C6H6O2S (P21/c): calculated and measured properties

### Volume
| source | value | notes |
|---|---|---|
| r2SCAN+rVV10 | 10.04 Å³/atom | calculated |
| expt. | 10.35 Å³/atom | 100 K, diffraction |
| expt. | 11.12 Å³/atom | 293 K, diffraction |